First-principles data

Q: What does rMS-RPBEl give for PdNi2Tl (P4/mmm, no. 123)?
A: The DOS within ~0.2 eV of EF is 0.732 states/eV per atom, the mean magnitude of the group velocity on the Fermi surface is 2.866 10⁵ m/s, the spin polarisation in the vicinity of the Fermi level is -64.48 % and the maximum atom-resolved spin moment is 0.481 Bohr magnetons.

Task: estimate the TM result for ScAg2Ga (P4/mmm).
Answer: DOS within ~0.2 eV of EF 0.435 states/eV per atom and mean magnitude of the group velocity on the Fermi surface 5.348 10⁵ m/s

Task: estimate the r²SCAN result for In2Al2NSb3 (R3m, no. 160).
Answer: lowest Γ-point phonon frequency excluding acoustic modes (imaginary reported as negative) -191.6 cm^-1

Q: What does HSE06 give for Cu2CoSiS4 (Pc, no. 7) (remark: not the ground state)?
A: The computed energy band gap is 2.17 eV.

Q: What does HSE06 give for CoHgC4N4Se3S (P1) (on the lattice of CdHgC4N4Se3S)?
A: The magnetization M is 0.21 μB per atom.

Q: What does r²SCAN+SOC give for RbMgH3 (R-3m)?
A: The heat of formation is -0.33 eV atom⁻¹.

Q: What does optB88-vdW give for ordered Sn0.4Si0.1Ge0.5 (Imm2, no. 44)?
A: The average volume per atom is 28.9 Å^3/atom.

Task: estimate the M06-2X result for wurtzite MgSe (P63mc) (-0.75% biaxial strain in the (11-20) plane).
Answer: computed direct band gap 5.808 eV
In the lab, unstrained MgSe (zinc blende, F-43m) shows a band gap of 4.05 eV (300 K).

Task: estimate the SCAN+rVV10 result for SrTiNiAs2 (I-4m2, no. 119).
Answer: DOS within ~0.2 eV of EF 0.175 states/eV per atom

Task: estimate the r²SCAN result for LuAs2P (Pm).
Answer: average volume per atom 20.3 Å^3/atom

Q: What does PBEsol give for Zr2FeAl3 (R-3m, no. 166)?
A: The a is 5.234 Å, the lattice parameter c is 12.45 Å, the calculated density is 5.386 g/cm^3, the average nearest-neighbor distance is 2.702 Å and the average distance between Zr and its 16 nearest neighbours is 3.073 Å.

Q: What does SevenNet-l3i5 (machine-learned potential) give for sodium metatantalate (Cmmm, no. 65)?
A: The average volume per atom is 13.2 Å^3/atom.
Experiment gives NaTaO3 (Pnma) a volume of 11.74 Å³/atom (diffraction).